Computed values

| Formula | Space group | System | Method | Remark | Result | experimental value |
|---|---|---|---|---|---|---|
| LiTiPtGa | F-43m | on the lattice of LiZrPtGa | PBEsol+DMFT | - | calculated E_g 0.9 eV | - |
| WNi3 | P63/mmc | - | PET-OMat-S (machine-learned potential) | without LO-TO splitting | highest-frequency Γ mode without LO–TO splitting 256 cm⁻¹ | - |
| MgH2 | Pnma | - | GGA-PBEsol | - | calculated lowest direct band-gap energy E_dir 3.169 eV | - |
| HfTe2 | P-3m1 | - | WC | - | atomic volume 29 Å3/atom | - |
| Nb2VAu2 | I4/mmm | - | PET-MAD-S 1.6 (machine-learned potential) | - | ΔE_f -0.1 eV/atom | - |
| Hf6PbAs2 | P3 | - | SOGGA | - | density of electronic states g(E) within roughly 0.4 eV on either side of the Fermi level 0.527 states/eV per atom | - |
| ScRh4Al3 | Pmmm | on the lattice of ScRh4Ga3 | WC | - | density of electronic states g(E) within roughly 0.2 eV on either side of the Fermi level 0.289 states/eV per atom | - |
| YB2C | Pmma | on the lattice of UB2C | PBEsol+U | - | calculated E_g 0.0 eV | - |
| tetragonal CaTiO3 | I4/mcm | +0.75% uniaxial strain along [110] | CAM-B3LYP | - | calculated E_g 6.9 eV | unstrained CaTiO3 (Pnma): band gap 3.5 eV (powder) |
| HoGa2 | Fd-3m | - | GGA-PBEsol | - | ΔE_f -0.5 eV/atom | - |
| Sn3Si | I-42d | - | GAM | doubtful: the k-mesh, or the interpolation on it, may be too coarse | density of electronic states g(E) within roughly 0.2 eV on either side of the Fermi level 0.509 states/eV per atom | - |
| Li4OBr2 | I4/mmm | +1% biaxial strain in the (110) plane | DFT-LDA | - | calculated lowest direct band-gap energy E_dir 4.518 eV | - |
| Ti5Si | Cmmm | at 5 GPa | PBEsol+DMFT | - | maximum dynamically screened moment of a d shell in the paramagnetic state 0.200 Bohr magnetons; largest instantaneous d-shell magnetic moment 1.673 Bohr magnetons; quasiparticle mass enhancement 1.215 | - |
| Hf3NbSe8 | P-6m2 | - | MS-PBEl | - | density of electronic states g(E) within roughly 0.4 eV on either side of the Fermi level 0.382 states/eV per atom | - |
| HgCdSSe | P3m1 | - | PET-OMat-S (machine-learned potential) | - | K_0 46 GPa | - |
| K4CuAgSbBi | Cm | - | evGW@r2SCAN | - | calculated E_g 2.0 eV | - |
| C6H8N3O5Re | P-1 | at 4 GPa | r2SCAN+rVV10 | - | calculated E_g 3.3 eV | - |
| In2AlSb3 | Fmmm | - | r²SCAN | doubtful: the cells may differ in a second way, such as a distortion that only some of them made, so their differences needn't come from the stated change | density of electronic states g(E) within roughly 0.4 eV on either side of the Fermi level 0.524 states/eV per atom | - |
| layered perovskite Sr2VO4 | - | - | HSE | - | highest spin magnetic moment among all atomic sites 1.035 Bohr magnetons | - |
| shcherbinaite (V2O5) | - | - | HSE06+D3 | - | calculated E_g 3.6 eV | optical gap 2.3 eV (orthorhombic layered (Pmmn), single crystal, 300 K, transmission EELS) |
| ZrV3O8 | Cm | - | MACE-MPA-0 (machine-learned potential) | without LO-TO splitting | highest-frequency Γ mode without LO–TO splitting 838 cm⁻¹ | - |
| CoSbTe | Pmn21 | - | HSE | doubtful: it includes the strain energy of another functional's geometry | ΔE_f -0.2 eV/atom | - |
| HfGeS4 | I41/a | - | GW (G₀W₀@r2SCAN) | - | calculated E_g 1.1 eV | - |
| CrN | I4/mmm | - | GAM | - | magnetization M 0.0 μ_B/atom | - |
| Rb2CsNbO4 | Ama2 | - | vdW-DF2 | doubtful: it includes the strain energy of another functional's geometry | energy relative to the I-42m ordering 25.31 meV per atom | - |
| SrCu2O2 | I41/amd | +1.5% biaxial strain in the (110) plane | DD-RSH-CAM | - | calculated E_g 3.9 eV | unstrained SrCu2O2 (tetragonal, I41/amd): band gap 3.3 eV (direct) |
| Nb2Se3 | P21/m | +1.5% shear strain between [001] and [010] | MS-PBEl | - | density of electronic states g(E) within roughly 0.2 eV on either side of the Fermi level 0.467 states/eV per atom | - |
| TiZrTaSe6 | P3m1 | - | HSE | doubtful: it includes the strain energy of another functional's geometry | ΔE_f -1.2 eV/atom | - |
| MnBSbO | Pmc21 | - | HSE | - | calculated E_g 0.0 eV | - |
| Li2US3 | C2/m | - | SevenNet-0 (machine-learned potential) | - | ΔE_f -1.4 eV/atom | - |
| D03 Fe3Al | - | -1% biaxial strain in the (111) plane | HSE | - | calculated E_g 0.0 eV | unstrained Fe3Al (Fm-3m): band gap 0 eV (metallic, no gap) |
| Pd2InSn | P4/mmm | - | r²SCAN | - | density of electronic states g(E) within roughly 0.2 eV on either side of the Fermi level 0.358 states/eV per atom | - |